Computed values

Be₃CdS₂Se₂ (R3m) by PET-OMat-S (machine-learned potential) -> V/N 18 Å³ per atom
GdO (gadolinium monoxide) (R3m) by MACE-MPA-0 (machine-learned potential) -> V/N 19 Å³ per atom
Ag₂CuSn (P3m1), pressurized to 4 GPa by DFT-LDA -> V/N 16 Å³ per atom
GaBN₂ (P3m1) by r²SCAN+rVV10 -> V/N 13 Å³ per atom
SrPbRu₂O₆ (Amm2), (001) biaxial strain, ε = +0.8% by GGA-PBEsol -> V/N 12 Å³ per atom
spinel manganese chromite by PET-OMat-S (machine-learned potential) -> V/N 11 Å³ per atom [experimental value: volume = 10.72 Å³/atom (diffraction)]
InGaAl4N6 (Cm) by GGA-PBE -> V/N 12 Å³ per atom
RhSi (P21/c), -1.5% biaxial strain in the (001) plane by GGA-PBE -> V/N 13 Å³ per atom [experimental value: unstrained RhSi (P21/c): volume = 13.04 Å³/atom (diffraction)]